DFT-HSE06 gives CaPbTi2O6 in Pmc21 an atomic volume of 11.8 Å³ per atom. DFT-r2SCAN predicts that Hf2NbSi2 in P4/mbm has an atomic volume of 17.2 Å³ per atom. r2SCAN+rVV10 gives Sn2TeS in P21/m an atomic volume of 28.7 Å³ per atom. DFT-r2SCAN predicts that HfGe2 in P6222 has an atomic volume of 17.6 Å³ per atom. In experiments on HfGe2 (Cmcm), the volume is 18.03 Å³/atom (diffraction). DFT-r2SCAN gives LaSbO4 in P21/c (without spin polarization) an atomic volume of 15.4 Å³ per atom. DFT-r2SCAN predicts that KCrO3F in P1 has an atomic volume of 16.0 Å³ per atom. DFT-r2SCAN gives Nd2Zn15Ge2 in R-3m an atomic volume of 16.3 Å³ per atom. As measured, it has a volume of 16.53 Å³/atom (diffraction). DFT-r2SCAN gives Zr3Co4Ge2Si2 in Immm an atomic volume of 14.5 Å³ per atom. DFT-r2SCAN predicts that α-quartz BeF2 in P3121 has an atomic volume of 10.9 Å³ per atom. Experiment gives it a volume of 11.21 Å³/atom (100 K, diffraction). DFT-r2SCAN gives Mg2MnGa3 in R-3m an atomic volume of 16.9 Å³ per atom. DFT-r2SCAN gives Ca2Rh12Sb7 in P-6 an atomic volume of 18.2 Å³ per atom. DFT-r2SCAN predicts that Mg2InTaO6 in R3 has an atomic volume of 11.2 Å³ per atom. r2SCAN+rVV10 predicts that Hf3Si2 in P4/mbm has an atomic volume of 17.8 Å³ per atom. DFT-HSE06 predicts that Ag2Ta4O11 in R-3c has an atomic volume of 12.1 Å³ per atom. r2SCAN+rVV10 predicts that anti-Ruddlesden-Popper Sr4Sb2O in I4/mmm has an atomic volume of 30.2 Å³ per atom. vdW-DF-cx predicts that Bi2OSe2 in P4/nmm has an atomic volume of 23.8 Å³ per atom. DFT-HSE06 gives Sr3GeO5 in I4cm an atomic volume of 14.9 Å³ per atom. DFT-r2SCAN predicts that Ag3Sn2Ge3P6 in I-43m has an atomic volume of 20.9 Å³ per atom. Experiment gives it a volume of 20.26 Å³/atom (diffraction). DFT-HSE06 predicts that CuCdGaS3 in Cm has an atomic volume of 21.0 Å³ per atom. DFT-r2SCAN predicts that Sc3ZrN3 in I-43m has an atomic volume of 13.3 Å³ per atom. DFT-r2SCAN gives Sc5Co4Ag in P4/mmm (without spin polarization) an atomic volume of 15.9 Å³ per atom. DFT-r2SCAN gives Co3Ni5 in Cmmm an atomic volume of 10.6 Å³ per atom. DFT-r2SCAN predicts that CoRhAs in Pnma has an atomic volume of 12.9 Å³ per atom. Measurements on CoRhAs (Pnma) find a volume of 12.99 Å³/atom (diffraction). DFT-HSE06 gives RbIn3S5 in P2/m an atomic volume of 25.2 Å³ per atom.